Computed values

- wurtzite GaN (P6_3mc), +0.8% biaxial strain in the (11-20) plane: PBEsol static dielectric constant 11; vs measured: unstrained GaN (hexagonal, P63mc): static permittivity = 9 (298 K)
- CdI2-type PdTe2, at 1 GPa: PBE volume 25 Å³ per atom; vs measured: PdTe2 (P-3m1) at ambient pressure: volume = 23.90 Å³/atom (113 K, diffraction)
- Cu1 Zn1 (P6_3/mmc): PBEsol phonon-limited resistivity at 300 K 4 μΩ cm; vs measured: Cu1 Zn1 (Pm-3m): resistivity = 6 μΩ cm (298 K)
- B2 N1 P1 (P3m1): r2SCAN electron effective mass 0.40 electron masses
- YB6 (Pm-3m), at 5 GPa: PBEsol electron-phonon coupling constant λ 1.163; vs measured: YB6 (hexaboride, Pm-3m) at ambient pressure: electron–phonon coupling constant = 0.9 (single crystal, tunnelling, tunneling spectroscopy)
- B1 In1 P1 Sb1 (R3m): r²SCAN+rVV10 bulk modulus 80 GPa
- 3C-SiC: mBJ electron effective mass 0.32 electron masses; vs measured: electron mass = 0.31 m_e (zincblende)
- C2 Si1 Ti1 (P3m1): PET-MAD-S 1.6 (machine-learned potential) formation energy -0.3 eV per atom